DFT results

We ran HSE06 on cesium dichlorobromide (R-3m, No. 166) and found that its bulk modulus is 9 GPa.

We ran HSE06 on Cu3Sn (P63/mmc) (+3% biaxial strain in the (11-20) plane, other dimensions held) (remark: without LO-TO splitting) and found that its highest optical phonon frequency at Γ is 176 cm^-1.

When LiCuGa2Se4 (I-42m, No. 121) (+1% uniaxial strain parallel to [100]) is calculated with HSE06, the volume per atom is 22.6 Å^3/atom.

When MgAuZn2 (I4/mmm, No. 139) (fixed MgPdZn2 cell) is calculated with r²SCAN, the basal-plane resistivity scaling figure of merit (ρ0λ) is 8.956 10⁻¹⁶ Ω m² and the (ρλ)_c is 8.697 10⁻¹⁶ Ω m².

We ran PET-OMat-S (machine-learned potential) on B3 beryllium selenide (+1% biaxial (001) strain at constant perpendicular cell length) and found that its energy difference ΔE with respect to the unstrained lattice is 1.791 meV atom⁻¹ and its mean in-plane stress (negative in compression) is 1.642 GPa.

When NaBC (P63/mmc) (-1.5% biaxial strain in the (0001) plane) is calculated with LDA (remark: without LO-TO splitting), the highest optical phonon frequency at Γ is 1162 cm^-1.

We ran PET-MAD-S 1.6 (machine-learned potential) on CdHgSe2 (P-4m2) and found that its volume per atom is 29.3 Å^3/atom.

We ran r²SCAN on Pt2AuCu2 (C2/m) and found that its DOS within ~0.4 eV of EF is 0.601 states/eV per atom and its max. Γ phonon freq. (computed cell) is 192.8 cm^-1.

We ran PBEsol on Hg8S6SeTe (R3m, No. 160) (fixed Cd8S6SeTe cell) and found that its calculated bandgap energy is 0.00 eV.

When Ca2Pb3O8 (C2/m, No. 12) is calculated with PBEsol, the arithmetic mean of the Voigt and Reuss shear moduli is 36.12 GPa, the VRH-averaged elastic modulus E is 96.36 GPa, the ν (Hill average) is 0.334, the longitudinal sound velocity vl (polycrystalline) is 4.555 km s⁻¹ and the vt (polycrystal) is 2.275 km s⁻¹.

We ran PBEsol on Mg4Au3Ga (P4/mmm, No. 123) and found that its volume per atom is 17.6 Å^3/atom.

We ran HSE06 on HfZrRh2Sb2 (R3m, No. 160) and found that its calculated bandgap energy is 1.52 eV.

When Mg2PbSiAs4 (I-4, No. 82) is calculated with LAK, the harmonic average of the effective mass of holes over crystal directions is 0.228 m₀.

When Sc2TeS (P63/mmc) (-3.6% biaxial strain in the (0001) plane, other dimensions held) is calculated with PBEsol, the phonon contribution to the basal-plane electrical resistivity at 300 K is 15.22 μΩ cm, the phonon contribution to the c-axis resistivity at 300 K is 24.62 μΩ cm, the electron-phonon coupling constant λ is 0.100 and the average distance an electron travels between collisions at 300 K is 23.38 nm.

When TiSi4C5 (R3m, No. 160) is calculated with PET-OMat-S+D3(BJ) (machine-learned potential), the frequency of the lowest Γ-point optical mode (negative values denote imaginary frequencies) is 92.76 cm^-1, the orientation-averaged phonon thermal conductivity at 300 K is 124.0 W m⁻¹ K⁻¹, the lattice contribution to the thermal conductivity normal to the c axis at 300 K is 167.0 W m⁻¹ K⁻¹, the κL,c(300 K) is 37.95 W m⁻¹ K⁻¹ and the κl,avg (300 K, no isotope scattering) is 140.9 W m⁻¹ K⁻¹.

When silver hexafluorotitanate (P-31m, No. 162) is calculated with PBEsol, the harmonic average of the effective mass of holes over crystal directions is 5.048 m₀.

We ran PBEsol+DMFT on TiTa3Si2 (Fmm2) (+1% biaxial strain in the (001) plane) and found that its maximum PM-phase persistent d-shell moment is 0.115 Bohr magnetons, its largest instantaneous d-shell moment m_inst is 1.609 Bohr magnetons and its quasiparticle mass enhancement is 1.046.

When CsMg4PAs2 (P4/mmm, No. 123) ((100) plane strained biaxially by -1%) is calculated with LDA (remark: without LO-TO splitting), the highest optical phonon frequency at Γ is 327 cm^-1.

We ran r²SCAN on Al3N2P (Imm2, No. 44) ((001) plane strained biaxially by +0.8%) and found that its longest Al–neighbour distance in the first coordination sphere is 1.959 angstrom and its strain along the (001) plane normal is -0.907 %.

When SrCu2Se2 (P-3m1) is calculated with RPA@r²SCAN, the formation energy from the elements is -1.05 eV atom⁻¹.

We ran r²SCAN on Sn2Si3 (Imm2, No. 44) (3 GPa) and found that its a-axis length is 4.083 angstrom, its b-axis lattice constant is 4.122 angstrom, its unit-cell parameter c is 29.19 angstrom, its theoretical density is 4.349 g cm⁻³, its mean distance to the closest neighbouring atom is 2.483 angstrom and its distance from silicon to the closest atom in its first coordination shell is 2.390 angstrom.

When SnGeS4 (I-4, No. 82) is calculated with LDA (remark: doubtful: it relaxed to a cell whose proportions differ from the given one's by over 8%), the calculated bandgap energy is 1.92 eV.

We ran PBEsol on Sr3PbSe4 (P4/mmm) (+0.5% biaxial strain in the (001) plane) (remark: without LO-TO splitting) and found that its highest optical phonon frequency at Γ is 157 cm^-1.

We ran SCAN+rVV10 on Hf2VMo2 (R-3m) and found that its calculated bandgap energy is 0.00 eV.

When SrPdO3 (P6_322, No. 182) is calculated with LDA (remark: doubtful: it includes the strain energy of another functional's geometry), the formation energy from the elements is -1.77 eV atom⁻¹.

When Ca4MgAg (P4/mmm, No. 123) is calculated with PBEsol, the DOS within ~0.2 eV of EF is 0.968 states/eV per atom, the arithmetic mean of the Voigt and Reuss shear moduli is 13.42 GPa, the VRH-averaged elastic modulus E is 34.24 GPa, the elastic modulus C11 is 47.36 GPa, the elastic modulus C12 is 12.27 GPa and the elastic modulus C13 is 18.95 GPa.

When TaNi (P4/mmm, No. 123) is calculated with HSE06, the volume per atom is 14.0 Å^3/atom.

We ran PBEsol on HfVB2 (Amm2, No. 38) and found that its bulk modulus is 231 GPa.

We ran evGW0@r²SCAN on K2HfI6 (R-3, No. 148) and found that its calculated lowest direct bandgap is 4.425 eV.

When ZnAlBTe4 (I-4) is calculated with SevenNet-0 (machine-learned potential), the volume per atom is 29.1 Å^3/atom.

We ran HSE12 on molybdenum mononitride (P6_3/mmc, No. 194) (+0.75% uniaxial strain parallel to [0001]) and found that its volume per atom is 9.8 Å^3/atom. Experiment gives unstrained MoN (P63mc) a volume of 10.01 Å³/atom (diffraction).

We ran PET-OMat-S (machine-learned potential) on Mg6Al2N (Fm-3m, No. 225) and found that its volume per atom is 18.3 Å^3/atom.